Simulation summary

When a 2D sheet of LiSbSe₂ (+1% biaxial strain in its plane) is calculated with HSE06+D3(BJ) (remark: doubtful: the gap is so narrow that the bands may be crossed or inverted), the calculated minimum direct band gap is 0.143 eV.
In the lab, NbN (hexagonal epsilon, P63/mmc) shows a bulk modulus of 373 GPa (ceramic, 300 K, ultrasonic measurements). We ran MACE-MPA-0 (machine-learned potential) on WC-type niobium nitride and found that its bulk modulus B is 408 GPa.
We ran LDA on gallium telluride [P6₃/mmc, #194] (on the lattice of GaSe) and found that its mean density of states in a window of roughly ±0.2 eV centred on EF is 0.045 states/eV per atom.
When HfZrTi2O8 [Cm] is calculated with r2SCAN+D3(BJ)-ATM, the atomic volume is 13.2 Å³ per atom.
As measured, unstrained Cs3ZnCl5 (I4/mcm) has a = 9.242, c = 14.493 Å (292 K, diffraction). We ran PBEsol on Cs₃ZnCl₅ [I4/mcm, #140] (+3% uniaxial strain along [110]) and found that its a-axis length is 9.271 angstrom, its cell parameter along the c axis is 14.15 angstrom, its theoretical density is 3.505 g/cc, its average nearest-neighbor distance is 2.778 angstrom, its shortest Zn–neighbor distance in the first coordination shell is 2.253 angstrom and its longest Zn–X distance (X = first-shell neighbor) is 2.257 angstrom.
In experiments on SrCoO3 (Pm-3m), the ordered moment is 2.1 μB (cubic perovskite, polycrystal, for Co, electrochemical synthesis). When cubic perovskite strontium cobaltite [Pm-3m, #221] is calculated with PBEsol, the mean density of states in a window of roughly ±0.2 eV centred on EF is 0.634 states/eV per atom, the spin polarization near EF is -74.09 % and the largest local spin magnetic moment μ_spin is 1.837 μ_B.
When titanium dioxide-II (+1% uniaxial strain along [001]) is calculated with PET-MAD-S 1.6 (machine-learned potential), the wavenumber of the lowest-lying optical phonon at the Brillouin zone centre (negative if imaginary) is 122.2 1/cm.
We ran PET-OMat-S (machine-learned potential) on ordered RuGe₀.₅Si₀.₅ [P4/mmm, #123] and found that its Voigt–Reuss–Hill shear modulus is 96.47 GPa, its Hill Young's modulus EH is 253.4 GPa, its ν_VRH is 0.313, its polycrystalline longitudinal sound velocity is 6.128 km/s, its transverse wave speed cT in a polycrystalline solid is 3.195 km/s and its Debye temperature from elastic constants is 449.2 K.
We ran PBEsol on ordered Si₀.₅Ge₀.₅ [Pmma, #51] (+3.6% shear strain between [010] and [100]) (remark: doubtful: the gap is so narrow that the bands may be crossed or inverted) and found that its calculated minimum direct band gap is 0.385 eV.
We ran MACE-MPA-0 (machine-learned potential) on MgPbGe₂N₄ [Cm, #8] and found that its atomic volume is 14.2 Å³ per atom.
When zirconium tetrachloride [P2/c, #13] (+2.4% biaxial strain in the (010) plane) is calculated with LDA, the calculated minimum direct band gap is 3.475 eV.
We ran PBEsol on ordered Ga₀.₆₂₅Al₀.₃₇₅N [Cm, #8] (+1.5% uniaxial strain along [001]) and found that its electron effective mass m* is 0.22 m₀.
When In₄CN₃ [Pm-3m, #221] is calculated with PBEsol, the atomic volume is 12.8 Å³ per atom.
When YScAlN₃ [I4mm, #107] is calculated with PBE, the a-axis length is 3.267 angstrom, the cell parameter along the c axis is 13.50 angstrom, the theoretical density is 4.676 g/cc, the average nearest-neighbor distance is 2.069 angstrom, the shortest Y–neighbor distance in the first coordination shell is 2.284 angstrom and the longest Y–X distance (X = first-shell neighbor) is 2.447 angstrom.
We ran optB88-vdW on WSeTe [P6₃mc, #186] and found that its hole effective mass (harmonic mean over directions) is 0.948 m₀.
We ran LDA on a sheet of Bi5SbSeTe8 (+1.5% uniaxial strain along a shortest lattice vector, other dimensions held) and found that its calculated minimum direct band gap is 0.991 eV.